Simulation summary

Compound; Space group; Functional; Heat of formation [eV/atom]; expt.
Cr3InS6; C2/m; r2SCAN+rVV10; -0.92; -
AlCZr2 MAX phase; -; DFT-PBEsol; -0.71; -
SSiTh; P4/nmm; DFT (r2SCAN); -1.49; -
C3Hf2U; Immm; DFT (r2SCAN); -0.79; -
CuHgI4Tl; I-4; hybrid DFT (HSE06); -0.48; -
LiSn; I213; DFT (r2SCAN); -0.32; LiSn (ζ): formation enthalpy -70.2 kJ/mol
Ti3InB; Pm-3m; DFT-PBEsol; -0.42; -
BiTe; P-3m1; rev-vdW-DF2; -0.19; formation enthalpy -34 kJ/mol (298 K, EMF of concentration cells)
GeLi2MoO6; R3; DFT (r2SCAN); -2.06; -
Ba2P2TeO9; P-1; DFT (r2SCAN); -2.61; -
Ga5Ni; I4/mcm; DFT (r2SCAN); -0.15; -
iridium ditelluride; P-3m1; DFT-PBE; -0.25; -